First-principles data

DFT-HSE06 predicts that PtNi₂Si₄ (R3̄m, #166) has a K_0 of 182 GPa.

DFT-r2SCAN gives In₅GeS₄ (I4/m, #87) a theoretical energy band gap of 0.00 eV.

In the lab, HgCr2O4 (Fd-3m) shows an ordered moment of 1.74 μB (for Cr, assuming a single magnetic phase, at a low temperature, by neutron diffraction, on a polycrystal). DFT-PBEsol gives HgCr₂O₄ (mercury chromite) (I4₁/amd, #141) (biaxially strained by -3% in the (100) plane) a largest single-site spin moment (m_max) of 2.299 μB, an E_strained − E_unstrained of 14.16 meV per atom and a direction-averaged in-plane stress σ_ip (positive for tension) of -6.667 GPa.

DFT-HSE06 gives wurtzite AlN (P63mc) (+4.5% shear strain between [1-100] and [11-20]) a ⟨d_NN⟩ of 1.878 angstrom, a d_min(N–first shell) of 1.878 angstrom and a longest N bond length in the first coordination shell of 1.898 angstrom.

DFT-PBEsol predicts that NpNi₂Si₂ (I4/mmm, #139) (biaxially strained by +2.25% in the (110) plane) (remark: doubtful) has an E_strained − E_unstrained of 10.86 meV per atom and a direction-averaged in-plane stress σ_ip (positive for tension) of 5.197 GPa.

DFT-r2SCAN gives Cr2Cu2SbS6 (C2/m) (spins 120° spiral) a mean density of states in a window of roughly ±0.4 eV centred on E_F of 0.194 states/eV per atom, a largest single-site spin moment (m_max) of 2.642 μB and a total energy with respect to the solution started from parallel spins of 129.3 meV per Cr atom.

DFT-HSE06 predicts that thortveitite-type indium disilicate (-4.5% (010) biaxial strain, out-of-plane dimension fixed) has a theoretical energy band gap of 5.39 eV.

PET-OMAD-S (machine-learned potential) predicts that Pb₄SnSe₃Te₂ (I4mm, #107) (biaxially strained by +1% in the (001) plane) has an E_strained − E_unstrained of 2.232 meV per atom and a direction-averaged in-plane stress σ_ip (positive for tension) of 1.151 GPa.

DFT-PBEsol predicts that NiCr₂SnO₆ (R3, #146) has a theoretical energy band gap of 0.99 eV.

BEEF-vdW predicts that HfTi₂Ta₂N₅ (R3̄m, #166) (at the lattice parameters of HfTi₂Mo₂N₅) (remark: doubtful) has a mean density of states in a window of roughly ±0.2 eV centred on E_F of 0.380 states/eV per atom.

Measurements on TaS2 (phase not stated) at ambient pressure find a density of 6.86 g/cm³. Measurements on TaS2 (γ, C19 type, R-3m) at ambient pressure find a = 3.32 Å (X-ray diffraction). r²SCAN+D3(BJ) predicts that TaS₂ (tantalum disulfide) (R3̄m, #166) (pressure: 0.5 GPa) has a lattice parameter a of 3.357 angstrom, a c-axis lattice parameter of 35.59 angstrom, a theoretical density of 7.030 g/cm³, a ⟨d_NN⟩ of 2.463 angstrom, a d_min(Ta–first shell) of 2.462 angstrom and a longest Ta bond length in the first coordination shell of 2.463 angstrom.

DFT-HSE06 predicts that InGe₂Te₃ (Immm, #71) (+3% (001) biaxial strain, out-of-plane dimension fixed) has a mean density of states in a window of roughly ±0.2 eV centred on E_F of 0.330 states/eV per atom.

DFT-r2SCAN predicts that Mg₄Sn₃GeN₈ (P1, #1) has a theoretical energy band gap of 1.92 eV.

DFT-HSE06 predicts that Nb₆FeSb₂ (P6̄2m, #189) has a mean density of states in a window of roughly ±0.2 eV centred on E_F of 0.508 states/eV per atom, a polycrystalline shear modulus in the Voigt-Reuss-Hill approximation of 74.17 GPa, an aggregate Young's modulus Y (VRH) of 196.6 GPa, an elastic stiffness constant C11 of 307.1 GPa, an elastic stiffness constant C12 of 151.9 GPa and an elastic stiffness constant C13 of 127.4 GPa.

PET-OMat-S (machine-learned potential) predicts that BaRu₃Ni₂ (P6/mmm, #191) has a volume of 17.1 Å³/atom.

DFT-HSE06 gives W₄PtGaS₈ (F4̄3m, #216) (remark: doubtful: the average over energy may be far from the value at the Fermi level itself, and can even change the other way) a mean density of states in a window of roughly ±0.4 eV centred on E_F of 0.397 states/eV per atom.

In experiments on Sb2S2Se (alloy, Pnma), the band gap is 1.42 eV (film, optical transmission). optB88-vdW predicts that Sb₂S₂Se (R3̄m, #166) has a theoretical energy band gap of 0.48 eV.

SevenNet-0 (machine-learned potential) gives CSi₅ (R32, #155) (biaxially strained by -0.5% in the (0001) plane) a volume of 16.3 Å³/atom.

DFT-PBEsol predicts that Ba₂Sr₂Se₃Te (Pmmm, #47) (biaxially strained by -2% in the (001) plane) has a m_h* (harmonic average over directions) of 0.371 mₑ, an E_strained − E_unstrained of 7.519 meV per atom and a direction-averaged in-plane stress σ_ip (positive for tension) of -1.665 GPa.

Experimentally, unstrained Ti2AlC (MAX phase) has a band gap of 0 eV (metallic, no gap). DFT-r2SCAN gives Ti₂AlC (R3m, #160) (at the lattice parameters of Ti₂GaC) a theoretical energy band gap of 0.00 eV.

TASK predicts that HgZn6Se7 (R3m) has a m_h* (harmonic average over directions) of 0.455 mₑ.

DFT-r2SCAN gives CoSi (cobalt monosilicide) (C2/m, #12) a volume of 11.5 Å³/atom.

PBEsol+SOC gives Sc₂FeTl₄Sn₂ (I4/mmm, #139) a mean density of states in a window of roughly ±0.2 eV centred on E_F of 0.729 states/eV per atom, a largest single-site spin moment (m_max) of 1.388 μB and a max. abs. orbital moment on a single atom of 0.143 μB.

DFT-r2SCAN gives Sc3AlO (Pm-3m) a mean density of states in a window of roughly ±0.2 eV centred on E_F of 0.662 states/eV per atom, a polycrystalline shear modulus in the Voigt-Reuss-Hill approximation of 68.80 GPa, an aggregate Young's modulus Y (VRH) of 170.6 GPa, an elastic stiffness constant C11 of 193.2 GPa, an elastic stiffness constant C12 of 66.98 GPa and an elastic stiffness constant C44 of 72.87 GPa.

DFT-PBEsol gives Mg4NiPd2Ag (R-3m) an E_form of -0.42 eV atom⁻¹.

DFT-PBEsol gives LuTa3O9 (Pnma) (remark: without LO-TO splitting) a highest-frequency Γ mode without LO–TO splitting of 894 1/cm.

DFT (LDA) gives AgAuN₂O₆ (P2, #3) an effective mass of electrons of 1.77 mₑ.

DFT-PBEsol gives CaGa₂Se₂Te₂ (Cccm, #66) (biaxially strained by +2.4% in the (001) plane) an effective mass of electrons of 0.33 mₑ.

PET-MAD-S 1.6 (machine-learned potential) gives InGa3AlSb5 (Cm) a polycrystalline shear modulus in the Voigt-Reuss-Hill approximation of 25.66 GPa, an aggregate Young's modulus Y (VRH) of 65.08 GPa, a Hill-averaged Poisson ratio of 0.268, a Vickers hardness predicted by an empirical model of 3.875 GPa, a polycrystalline longitudinal sound velocity of 3.918 km s⁻¹ and a speed of sound (shear waves, polycrystal) of 2.206 km s⁻¹.

PBEsol+SOC predicts that MgTaRu2 (P4/mmm) has a θ_D from elastic constants of 389.0 K.

N12 predicts that GaIn₅As₃Sb₃ (Pmm2, #25) (+3.6% [100] uniaxial strain, lateral dimensions fixed) has an E_strained − E_unstrained of 9.734 meV per atom and a longitudinal stress in uniaxial tension (+) or compression (−) of 2.775 GPa.

DFT-PBEsol gives PdSn (P2₁/m, #11) a theoretical density of 10.06 g/cm³, a ⟨d_NN⟩ of 2.761 angstrom, a lattice parameter a of 3.391 angstrom, a cell parameter along the b axis of 4.250 angstrom, a c-axis lattice parameter of 5.426 angstrom and an interaxial angle β in the conventional cell of 108.1 °.